{"compound": "1T-LiTiS2", "system": "(11-20) in-plane biaxial strain of +1.6%", "method": "DFT-r2SCAN", "atomic volume [Å^3/atom]": 16.3, "experiment": "unstrained LiTiS2 (P-3m1): volume = 16.03 Å³/atom (diffraction)"}
{"compound": "Zr2CN", "space_group": "#123", "method": "PET-OMAD-S (machine-learned potential)", "atomic volume [Å^3/atom]": 12.2}
{"compound": "SiC", "space_group": "#156", "system": "uniaxially strained by -2% along [1-100]", "method": "DFT-PBEsol", "atomic volume [Å^3/atom]": 10.6, "experiment": "unstrained SiC (R3m): volume = 10.35 Å³/atom (diffraction)"}
{"compound": "YGa2", "space_group": "#191", "system": "(0001) in-plane biaxial strain of +2.4%", "method": "DFT-PBEsol", "a-axis lattice constant [angstrom]": 4.260, "c [angstrom]": 3.812, "mass per unit volume [g/cc]": 6.330, "nearest-neighbor distance averaged over all atoms [angstrom]": 2.677, "shortest Y–neighbor distance in the first coordination shell [angstrom]": 3.112, "largest Y–ligand distance in the first coordination shell [angstrom]": 3.112, "experiment": "unstrained YGa2 (P6/mmm): a = 4.197, c = 4.094 Å (polycrystal, powder X-ray diffraction)"}